First-principles data

[PBE] ScAl2 in Fd-3m, on the lattice of YAl2: bulk modulus K = 54 GPa
[LDA] Cu3In in P-3m1, at 2 GPa (remark: doubtful): mean density of states in a window of roughly ±0.2 eV centred on EF = 0.306 states/eV per atom
[HSE06] BiScSTe2, nanosheet, +1% biaxial strain in its plane (remark: doubtful): electron affinity = 5.0 eV
[PBEsol] NbP in I41md, -1.5% uniaxial strain along [001] (remark: without LO-TO splitting): highest optical phonon frequency at Γ = 397 cm^-1 [experiment: unstrained NbP (I41md): highest zone-centre phonon = 391 cm⁻¹ (single crystal, Raman at room temperature)]
[LDA] GaNi2Cu in Fm-3m: calculated electronic band gap = 0.0 eV
[PET-OMAD-S (machine-learned potential)] In4NAs3 in R3m, -2.4% biaxial strain in the (10-10) plane: elastic strain energy = 9.763 meV atom⁻¹, half-trace of the in-plane stress tensor (compression negative) = -2.589 GPa
[LDA] BaBiO2Cl in Cmcm, +2% biaxial strain in the (001) plane: conduction-band effective mass = 0.84 m₀
[optB86b-vdW] Pt5SSe5Te4 in P3m1 (remark: doubtful: it includes the strain energy of another functional's geometry): ΔHf = -0.4 eV per atom
[PET-OMat-S (machine-learned potential)] K5Cl4I in R-3m: mean atomic volume = 35 Å^3/atom
[MACE-MPA-0 (machine-learned potential)] Ba2AgAuAs2 in P-6m2: ΔHf = -0.9 eV per atom
[PBE] InSbOF5 in C2/m (remark: doubtful: it includes the strain energy of another functional's geometry): ΔHf = -2.1 eV per atom
[PBE+U] RbFeP3O9 in R3: ΔHf = -2.6 eV per atom
[PET-OMAD-S (machine-learned potential)] K4AgInH8 in Cmmm: frequency of the lowest Γ-point optical mode (negative values denote imaginary frequencies) = -608.0 cm^-1
[PBE+D3(BJ)] HgSbSeS2, nanosheet: E_vac − E_VBM = 5.8 eV
[LDA] InGa3Te4 in P3m1 (remark: doubtful: it includes the strain energy of another functional's geometry): ΔHf = -0.3 eV per atom
[PBEsol] rhombohedral Al4C3 in R-3m, +2% uniaxial strain along [0001], other dimensions held: calculated electronic band gap = 1.2 eV [experiment: unstrained Al4C3 (R-3m): band gap = 2.3 eV (single crystal, optical absorption)]
[PBEsol] GaAl2N3 in P3m1, +2% biaxial strain in the (11-20) plane: mean atomic volume = 11 Å^3/atom
[PBE] TaNbC2 in C2/m, R-3m order: mean atomic volume = 11 Å^3/atom
[PET-MAD-S 1.6 (machine-learned potential)] GeGaSbS4 in I-4m2: mean atomic volume = 21 Å^3/atom
[PET-MAD-S 1.6 (machine-learned potential)] W2MoSi6 in C222: isotropic shear modulus μ (Hill approximation) = 148.0 GPa, Young's modulus E in the Hill approximation = 356.2 GPa, Voigt-Reuss-Hill Poisson ratio ν_VRH = 0.203, longitudinal sound velocity vl (polycrystalline) = 6.722 km/s, transverse elastic wave velocity in the polycrystal = 4.104 km/s, Debye temperature derived from elastic moduli = 569.9 K
[PBE+D3(BJ)] demicheleite-(Br) (BiSBr) in Pnma, -1.5% biaxial strain in the (100) plane (remark: doubtful): conduction-band effective mass = 0.37 m₀
[PBEsol] LuY in Pm-3m: ΔHf = 0.1 eV per atom
[WC] B2AsSb in P-4m2, +2% biaxial strain in the (001) plane: calculated Eg^dir = 0.740 eV
[PET-OMat-S (machine-learned potential)] ZnSO4 in F-43m, at 4.5 GPa: frequency of the lowest Γ-point optical mode (negative values denote imaginary frequencies) = -165.8 cm^-1